Computed values

Task: estimate the LDA result for tetragonal Ru3ZnGa2 in P4/mmm.
Answer: electronic DOS in a window of about ±0.2 eV centered on the Fermi energy 1.080 states/eV per atom

Q: What does GAM give for tetragonal ordered BeS0.5Te0.5 in I-42d ((001) plane strained biaxially by +3.6%, remaining dimensions unchanged)?
A: The calculated VBM–CBM gap is 2.4 eV.

Task: estimate the HSE06 result for orthorhombic WRuIr2 in Cmcm.
Answer: V/N 14 Å³ per atom

Q: What does PBEsol give for zinc-blende CdS?
A: The V/N is 25 Å³ per atom.
In experiments on it, the volume is 24.81 Å³/atom (diffraction).